EuPdTl2 (Cmcm): theory against experiment

### Volume
| source | value | notes |
|---|---|---|
| r²SCAN | 24.92 Å³/atom | calculated |
| GGA-PBE | 25.75 Å³/atom | calculated |
| measured | 24.55 Å³/atom | diffraction |